Simulation summary

* Mg2HgZnTe4 (C2): PBEsol+D3(BJ) average volume per atom 31 Å³/atom
* ZrSnS4 (P2/m): PBE+D3(BJ) average volume per atom 22 Å³/atom
* HfTiGe₂ (Amm2, orthorhombic): MACE-MPA-0 (machine-learned potential) (remark: doubtful) average volume per atom 17 Å³/atom
* Sc₃AlInN₅ (Imm2, orthorhombic): DFT-LDA average volume per atom 11 Å³/atom
* NbC (F4̄3m, cubic): DFT-LDA average volume per atom 14 Å³/atom [measured: NbC (Fm-3m): volume 11.16 Å³/atom (diffraction)]
* ZnCdSSe (I212121): DFT (PBE) average volume per atom 25 Å³/atom
* NbCo₂SbS₂ (Pmn2₁, orthorhombic): DFT (PBEsol) average volume per atom 16 Å³/atom
* HfTiO4 (I41/a): r2SCAN+SOC average volume per atom 11 Å³/atom